Computed values

## alpha-Li₃N
PET-OMAD-S+D3(BJ) (machine-learned potential) results
remark: without LO-TO splitting
maximum zone-center phonon frequency (no LO-TO splitting): 758 1/cm

## wurtzite AlSb, +1% biaxial strain in the (11-20) plane, other dimensions held
DFT-PBEsol results
avg. NN distance rNN: 2.682 Å
d_min(Sb–first shell): 2.682 Å
d_max from Sb to its first coordination shell: 2.701 Å

## Ga₄P₂AsSb (#82), +1.6% biaxial strain in the (110) plane
DFT-PBE results
effective mass of electrons: 0.06 m_e

## Al₃GaAs₄ (#8), +4.5% shear strain between [001] and [010]
revPBE+D3(BJ) results
effective mass of electrons: 0.14 m_e

## WIrO₅ (#38), -1% uniaxial strain along [010]
PET-MAD-S 1.6 (machine-learned potential) results
cell volume per atom: 12.9 A^3/atom

## TaTiBa₂O₆ (#123)
SCAN results
remark: doubtful
largest on-site spin moment: 0.501 μ_B

## cubic TiBaO₃ (#221), -0.5% uniaxial strain along [110]
PW91+U results
cell volume per atom: 13.3 A^3/atom
lab value: unstrained TiBaO3 (Pm-3m): volume = 12.87 Å³/atom (diffraction)

## Ba2BiTaO6 (R-3)
DFT-PBE results
crystallographic density Dx: 7.831 g/cm3
avg. NN distance rNN: 2.190 Å
a-axis length: 6.141 Å
unit cell dimension c: 14.82 Å
shortest distance between bismuth and a neighbouring atom: 2.367 Å

## ilmenite-type MnGeO3 (R-3), at 20 GPa
DFT (LDA) results
net spin moment: 0.00 μB per atom

## NiPtGeSi (#31), +3% uniaxial strain along [010]
PET-OMat-S (machine-learned potential) results
cell volume per atom: 14.6 A^3/atom

## VTiHfN₃ (#156), on the lattice of HfTiNbN3
LDA+SOC results
N(E) within ~0.2 eV of EF: 0.511 states/eV per atom

## B₄N₃P (#215)
DFT-PBEsol results
effective mass of electrons: 0.35 m_e

## WSiC₂ (#186), -1.5% uniaxial strain along [11-20]
DFT-PBE results
N(E) within ~0.2 eV of EF: 0.369 states/eV per atom
strain energy: 3.112 meV per atom
axial stress under uniaxial loading (tensile positive): -5.271 GPa

## AgKH₂O₂ (#38), at 6 GPa
PBE+D3(BJ) results
remark: doubtful: the gap is so narrow that the bands may be crossed or inverted
computed minimum direct band gap: 0.652 eV

## SnIn₂Cr₁₀Ge₃ (#42)
DFT-PBE results
net spin moment: 0.00 μB per atom

## Zn₂PdTi (#225), +0.8% uniaxial strain along [110]
LAK results
N(E) within ~0.2 eV of EF: 0.460 states/eV per atom
avg. Fermi velocity vF: 3.217 10⁵ m/s